Computed values

r2SCAN+rVV10 gives AuInS2 (Ibam, #72) a G of 13.4 GPa, a tensile modulus of 34.9 GPa, a negative ratio of transverse to axial strain of 0.30, a calculated density of 6.56 g/cm3, a bulk modulus (K) of 26.8 GPa and a universal anisotropy index A^U of 2.1. r²SCAN gives BaMg3 (Cmcm, #63) a G of 10.3 GPa, a tensile modulus of 27.0 GPa, a negative ratio of transverse to axial strain of 0.30, a calculated density of 2.68 g/cm3, a bulk modulus (K) of 22.6 GPa and a universal anisotropy index A^U of 1.3. r²SCAN predicts that MgCrB4 (Pbam, #55) has a G of 152 GPa, a tensile modulus of 356 GPa, a negative ratio of transverse to axial strain of 0.17, a calculated density of 3.67 g/cm3, a bulk modulus (K) of 175 GPa and a universal anisotropy index A^U of 0.28. r²SCAN predicts that Au3Zn (Cmce, #64) has a G of 34.7 GPa, a tensile modulus of 96.4 GPa, a negative ratio of transverse to axial strain of 0.39, a calculated density of 16.4 g/cm3, a bulk modulus (K) of 144 GPa and a universal anisotropy index A^U of 0.25. r²SCAN gives SrInSn4 (Immm, #71) a G of 20.8 GPa, a tensile modulus of 53.0 GPa, a negative ratio of transverse to axial strain of 0.28, a calculated density of 6.36 g/cm3, a bulk modulus (K) of 38.8 GPa and a universal anisotropy index A^U of 0.33. r²SCAN predicts that KTe3O6F (R-3, #148) has a G of 16.3 GPa, a tensile modulus of 42.3 GPa, a negative ratio of transverse to axial strain of 0.30, a calculated density of 4.89 g/cm3, a bulk modulus (K) of 28.1 GPa and a universal anisotropy index A^U of 2.3. r²SCAN gives Ir2Pt (I4/mmm, #139) a G of 161 GPa, a tensile modulus of 415 GPa, a negative ratio of transverse to axial strain of 0.29, a calculated density of 22 g/cm3, a bulk modulus (K) of 332 GPa and a universal anisotropy index A^U of 0.08. r²SCAN gives Sc2FePdC (P4/mmm) a G of 64.5 GPa, a tensile modulus of 166 GPa, a negative ratio of transverse to axial strain of 0.28, a calculated density of 5.78 g/cm3, a bulk modulus (K) of 126 GPa and a universal anisotropy index A^U of 1.0. r²SCAN gives Sr7Ag2Au2 (Imm2, #44) a G of 10.1 GPa, a tensile modulus of 26.7 GPa, a negative ratio of transverse to axial strain of 0.32, a calculated density of 5.10 g/cm3, a bulk modulus (K) of 24.1 GPa and a universal anisotropy index A^U of 0.65. r²SCAN gives ZrZn2Ge (P4/mmm, #123) a G of 63.9 GPa, a tensile modulus of 161 GPa, a negative ratio of transverse to axial strain of 0.26, a calculated density of 7.46 g/cm3, a bulk modulus (K) of 111 GPa and a universal anisotropy index A^U of 0.04. r²SCAN predicts that Ta5GaB2 (I4/mcm) has a G of 156 GPa, a tensile modulus of 384 GPa, a negative ratio of transverse to axial strain of 0.23, a calculated density of 14.5 g/cm3, a bulk modulus (K) of 236 GPa and a universal anisotropy index A^U of 0.06. r²SCAN predicts that Y2CuZn (Fm-3m, #225) has a G of 34.0 GPa, a tensile modulus of 87.7 GPa, a negative ratio of transverse to axial strain of 0.29, a calculated density of 5.86 g/cm3, a bulk modulus (K) of 69.1 GPa and a universal anisotropy index A^U of 0.14. r²SCAN predicts that La2RuZnC (P4/mmm) has a G of 42.4 GPa, a tensile modulus of 111 GPa, a negative ratio of transverse to axial strain of 0.30, a calculated density of 6.83 g/cm3, a bulk modulus (K) of 89.6 GPa and a universal anisotropy index A^U of 2.9. r²SCAN gives Sr8AgIn2 (C2/m, #12) a G of 11.0 GPa, a tensile modulus of 27.6 GPa, a negative ratio of transverse to axial strain of 0.25, a calculated density of 3.85 g/cm3, a bulk modulus (K) of 18.1 GPa and a universal anisotropy index A^U of 0.93. r²SCAN gives LaAgAsF (P4/nmm, #129) a G of 46.0 GPa, a tensile modulus of 118 GPa, a negative ratio of transverse to axial strain of 0.29, a calculated density of 7.37 g/cm3, a bulk modulus (K) of 90.4 GPa and a universal anisotropy index A^U of 0.31. r²SCAN predicts that Ti5Sn3S (P6_3/mcm, #193) has a G of 76.0 GPa, a tensile modulus of 189 GPa, a negative ratio of transverse to axial strain of 0.24, a calculated density of 6.49 g/cm3, a bulk modulus (K) of 120 GPa and a universal anisotropy index A^U of 0.02. r²SCAN gives AgTiS2 (P6_3/mmc, #194) a G of 25.4 GPa, a tensile modulus of 68.8 GPa, a negative ratio of transverse to axial strain of 0.35, a calculated density of 4.74 g/cm3, a bulk modulus (K) of 72.1 GPa and a universal anisotropy index A^U of 7.1. r2SCAN+rVV10 predicts that HfSnO3 (R-3, #148) has a G of 25.5 GPa, a tensile modulus of 63.4 GPa, a negative ratio of transverse to axial strain of 0.24, a calculated density of 6.74 g/cm3, a bulk modulus (K) of 23.5 GPa and a universal anisotropy index A^U of 7.3. r²SCAN predicts that Ca4Rh2Zn3 (C2/m, #12) has a G of 21.5 GPa, a tensile modulus of 55.7 GPa, a negative ratio of transverse to axial strain of 0.29, a calculated density of 4.46 g/cm3, a bulk modulus (K) of 43.7 GPa and a universal anisotropy index A^U of 0.69. r²SCAN gives Sc6GeTe5 (C2/m, #12) a G of 37.7 GPa, a tensile modulus of 94.8 GPa, a negative ratio of transverse to axial strain of 0.26, a calculated density of 5.45 g/cm3, a bulk modulus (K) of 65.0 GPa and a universal anisotropy index A^U of 0.54. r2SCAN+rVV10 predicts that C5H3CuIN3S (P2_1/c, #14) has a G of 5.2 GPa, a tensile modulus of 13.8 GPa, a negative ratio of transverse to axial strain of 0.34, a calculated density of 2.64 g/cm3, a bulk modulus (K) of 10.6 GPa and a universal anisotropy index A^U of 7.4. r2SCAN+rVV10 predicts that Sn5O6 (P2_1/c, #14) has a G of 28.7 GPa, a tensile modulus of 67.2 GPa, a negative ratio of transverse to axial strain of 0.17, a calculated density of 6.05 g/cm3, a bulk modulus (K) of 27.5 GPa and a universal anisotropy index A^U of 2.4. r²SCAN gives Pt2AuGa4 (C2/m) a G of 23.8 GPa, a tensile modulus of 67.2 GPa, a negative ratio of transverse to axial strain of 0.41, a calculated density of 11.6 g/cm3, a bulk modulus (K) of 121 GPa and a universal anisotropy index A^U of 10. r2SCAN+rVV10 gives Sr5N2Se2 (C2/m, #12) a G of 23.6 GPa, a tensile modulus of 61.1 GPa, a negative ratio of transverse to axial strain of 0.29, a calculated density of 4.42 g/cm3, a bulk modulus (K) of 46.9 GPa and a universal anisotropy index A^U of 2.1. r²SCAN predicts that Ni3PdGe4 (Pm, #6) has a G of 64.5 GPa, a tensile modulus of 169 GPa, a negative ratio of transverse to axial strain of 0.31, a calculated density of 8.48 g/cm3, a bulk modulus (K) of 145 GPa and a universal anisotropy index A^U of 1.3. r²SCAN predicts that AlHf4S8 (F-43m, #216) has a G of 34.2 GPa, a tensile modulus of 89.0 GPa, a negative ratio of transverse to axial strain of 0.30, a calculated density of 6.10 g/cm3, a bulk modulus (K) of 73.7 GPa and a universal anisotropy index A^U of 0.00. r²SCAN predicts that CaScPd (P4/nmm, #129) has a G of 13.8 GPa, a tensile modulus of 37.9 GPa, a negative ratio of transverse to axial strain of 0.37, a calculated density of 4.22 g/cm3, a bulk modulus (K) of 48.9 GPa and a universal anisotropy index A^U of 0.33. r²SCAN predicts that HfFeCoSi2 (I-4m2, #119) has a G of 118 GPa, a tensile modulus of 297 GPa, a negative ratio of transverse to axial strain of 0.26, a calculated density of 8.79 g/cm3, a bulk modulus (K) of 206 GPa and a universal anisotropy index A^U of 0.06. r²SCAN gives TiIr6Al5 (Immm, #71) a G of 123 GPa, a tensile modulus of 317 GPa, a negative ratio of transverse to axial strain of 0.29, a calculated density of 13.5 g/cm3, a bulk modulus (K) of 248 GPa and a universal anisotropy index A^U of 0.47. r²SCAN predicts that Sc2PdSn2 (C2/m, #12) has a G of 34.5 GPa, a tensile modulus of 91.6 GPa, a negative ratio of transverse to axial strain of 0.33, a calculated density of 6.65 g/cm3, a bulk modulus (K) of 88.8 GPa and a universal anisotropy index A^U of 0.29. r2SCAN+rVV10 gives Sr2N (strontium subnitride) (R-3m, #166) a G of 11.2 GPa, a tensile modulus of 29.7 GPa, a negative ratio of transverse to axial strain of 0.32, a calculated density of 3.57 g/cm3, a bulk modulus (K) of 26.8 GPa and a universal anisotropy index A^U of 13. When Sr2N (R-3m) is measured, the density is 3.547 g/cm³ (X-ray) and the bulk modulus is 33 GPa (synchrotron powder XRD in a diamond-anvil cell at room temperature). r²SCAN gives TaVSb4 (Cm, #8) a G of 72.1 GPa, a tensile modulus of 171 GPa, a negative ratio of transverse to axial strain of 0.19, a calculated density of 9.11 g/cm3, a bulk modulus (K) of 90.1 GPa and a universal anisotropy index A^U of 0.45.